PBEsol predicts that rhombohedral AlLaO3 in R-3c has a calculated Eg^dir of 3.977 eV. Experiment gives it a band gap of 5.6 eV (perovskite).

MACE-MPA-0 (machine-learned potential) predicts that Ge2Pd5Si3 in C2/m has a softest optical mode frequency at q = 0 (negative if unstable) of 37.27 1/cm.

LDA predicts that AuPt in Pm-3m has an electronic density of states near the Fermi level (within about 0.2 eV) of 0.691 states/eV per atom, a mean carrier speed at the Fermi energy of 4.974 10⁵ m/s, an isotropic shear modulus μ (Hill approximation) of 35.94 GPa, an E_Hill of 102.8 GPa and a total energy with respect to the CuPt structure type of 95.77 meV/atom.

HSE06@PBE predicts that O5Ta2 in Cm has a calculated Eg^dir of 5.077 eV. Experimentally, O5Ta2 (Amm2) has a band gap of 4.0 eV (powder, diffuse reflectance).

r2SCAN gives AgIn in P-6m2 a cell volume per atom of 21 Å^3/atom.

PET-OMAD-S (machine-learned potential) gives IrRh in P4/mmm (remark: without LO-TO splitting) a top zone-centre optical mode of 204 1/cm.

r2SCAN predicts that Au2ClI5Rb2 in Cm has a length of lattice vector a of 13.38 angstrom, a unit cell dimension b of 8.035 angstrom, a c lattice constant of 8.635 angstrom, a D_calc of 5.145 g/cc, a mean nearest-neighbour distance of 2.769 angstrom and a β (conventional cell) of 120.9 °.

PBE gives a two-dimensional (2D) nanosheet of PtSe8SnZr2 (uniaxially strained by -1.6% along a shortest lattice vector) an ionization energy of 5.3 eV.